Simulation summary

## CsPtO2 (space group C2/m, No. 12)
DFT-r2SCAN results
formation energy from the elements: -1.06 eV per atom

## CrRe3Co2B3 (space group Amm2, No. 38), no spin
DFT-r2SCAN results
mass density: 14.01 g/cc
cohesive energy Ec: 6.16 eV per atom
DOS at the Fermi level: 0.652 per eV per atom

## Na2BaPb (space group Fm-3m)
DFT-HSE06 results
computed energy gap: 0.00 eV

## Hg3Te2Se (space group P31, No. 144)
a Pourbaix diagram (r2SCAN+rVV10, with tabulated energies of ions and oxides) results
maximum fraction of atoms other than O and H dissolved or released as gas at pH 1 between −0.7 and 0.7 V: 67 %
PBR based on oxygen-containing solid products at the largest decomposition driving force (pH 1, −0.7 to 0.7 V): 0.0
highest energy above the Pourbaix hull at pH 1 for potentials from −0.7 to 0.7 V: 0.38 eV per atom

## Fe4(PO4)3(OH)3 (space group C2/c, No. 15)
r2SCAN+U results
atomic volume: 10.6 A^3/atom
lab value: volume 10.53 Å³/atom (diffraction)

## Na2Cr3As3 (space group Pm, No. 6)
DFT-r2SCAN results
maximum local moment m_max: 2.92 μ_B
Js: 0.00 T
abs((N_↑ − N_↓)/(N_↑ + N_↓)) at EF: 5 %

## AuGaBi (space group Cmce, No. 64)
DFT-PBE results
mass density: 10.85 g/cc
energy relative to competing phases: 46 meV atom⁻¹
cohesive energy Ec: 2.84 eV per atom
DOS at the Fermi level: 0.45 per eV per atom

## BaCu2Te2 (space group Pnma, No. 62)
DFT-r2SCAN results
ε∞ (r2SCAN): 10.33